DFT results

Calculations on SiSn in Cm (under 3 GPa) with HSE yield a cell volume per atom of 25.7 Å³ per atom. Calculations on MgCu2PbTe4 in I-42m with r²SCAN yield a cell volume per atom of 30.9 Å³ per atom. With MACE-MPA-0 (machine-learned potential), we obtain for NaBiSe$_{2}$ in R$\bar{3}$m a cell volume per atom of 27.7 Å³ per atom. Calculations on Ta$_{3}$In in Pm$\bar{3}$n with PET-OMAD-S (machine-learned potential) yield a cell volume per atom of 18.1 Å³ per atom. With GGA-PBEsol, we obtain for tetragonal SiS$_{2}$ in I$\bar{4}$2d a cell volume per atom of 21.7 Å³ per atom. Experiment gives it a volume of 21.34 Å³/atom (diffraction). With r2SCAN+D3(BJ), we obtain for AuSeO3 in P-1 a cell volume per atom of 16.4 Å³ per atom. Calculations on Sr$_{2}$Ag$_{2}$PSb in Amm2 with rev-vdW-DF2 yield a cell volume per atom of 26.4 Å³ per atom. With SevenNet-l3i5 (machine-learned potential), we obtain for CsLiPbF₆ in P312 a cell volume per atom of 20.1 Å³ per atom. With PET-OMat-S (machine-learned potential), we obtain for stannite Cu$_{2}$ZnSiSe$_{4}$ a cell volume per atom of 21.8 Å³ per atom. Calculations on Ti$_{3}$Mo$_{2}$ in R$\bar{3}$m with r2SCAN+SOC yield a cell volume per atom of 16.2 Å³ per atom. Calculations on Cu$_{4}$SnSb$_{10}$ in R3m with GGA-PBEsol yield a cell volume per atom of 31.2 Å³ per atom. With r2SCAN+D3(BJ), we obtain for H in P6$_{3}$/mmc (under 4 GPa) (remark: doubtful: two programs disagree under rVV10) a cell volume per atom of 6.4 Å³ per atom. With mBEEF, we obtain for Ba$_{2}$TiPbO$_{6}$ in Fm$\bar{3}$m a cell volume per atom of 14.3 Å³ per atom. Calculations on Zn$_{2}$STe in P$\bar{4}$m2 (-0.8% axial strain in the [001] direction) with LDA yield a cell volume per atom of 22.6 Å³ per atom. With vdW-DF2, we obtain for Al$_{5}$P$_{2}$As$_{3}$ in I$\bar{4}$m2 a cell volume per atom of 23.5 Å³ per atom. Calculations on Sn$_{3}$Si$_{6}$C in Imm2 (under 4 GPa) with r²SCAN yield a cell volume per atom of 20.8 Å³ per atom. Calculations on KLiCdS$_{2}$ in I$\bar{4}$m2 with r²SCAN yield a cell volume per atom of 23.3 Å³ per atom. Calculations on SrAl2 in P4/nmm with r²SCAN yield a cell volume per atom of 26.3 Å³ per atom. Calculations on In$_{2}$Ga$_{2}$AsSbP$_{2}$ in Pm (under 0.5 GPa) with GGA-PBEsol yield a cell volume per atom of 25.1 Å³ per atom. Calculations on WRh in P4/nmm with MS1 yield a cell volume per atom of 14.7 Å³ per atom. Calculations on CsKTiF$_{6}$ in P312 with PET-MAD-S 1.6 (machine-learned potential) yield a cell volume per atom of 21.6 Å³ per atom. Calculations on ZrMoZn4 in F-43m with HSE yield a cell volume per atom of 15.2 Å³ per atom. With GGA-PBEsol, we obtain for CdHg$_{3}$ZnS$_{5}$ in R3m (under 2 GPa) a cell volume per atom of 23.2 Å³ per atom. Calculations on Al8P4As3Sb in P3m1 with GGA-PBEsol yield a cell volume per atom of 22.3 Å³ per atom. With r²SCAN, we obtain for RuNiCuAl$_{2}$ in I4mm (+2.4% axial strain in the [110] direction) a cell volume per atom of 12.5 Å³ per atom. With GFN1-xTB (tight binding), we obtain for Ga$_{4}$AsP$_{3}$ in Amm2 a cell volume per atom of 24.0 Å³ per atom. With PET-OMAD-S (machine-learned potential), we obtain for RbMgSbCl6 in P312 a cell volume per atom of 31.1 Å³ per atom. Calculations on YCu$_{2}$Al$_{3}$ in P6/mmm with r2SCAN+SOC yield a cell volume per atom of 16.4 Å³ per atom. Calculations on YSc$_{2}$S$_{3}$ in P$\bar{3}$m1 with TM yield a cell volume per atom of 18.6 Å³ per atom. With SCAN0, we obtain for GeSnSe$_{2}$ in P4/mmm a cell volume per atom of 24.4 Å³ per atom. With r²SCAN, we obtain for Mg$_{2}$HfZr$_{3}$In$_{6}$ in I4mm (under 3 GPa) a cell volume per atom of 21.2 Å³ per atom. Calculations on TaW$_{5}$ in P$\bar{1}$ with r²SCAN yield a cell volume per atom of 16.2 Å³ per atom.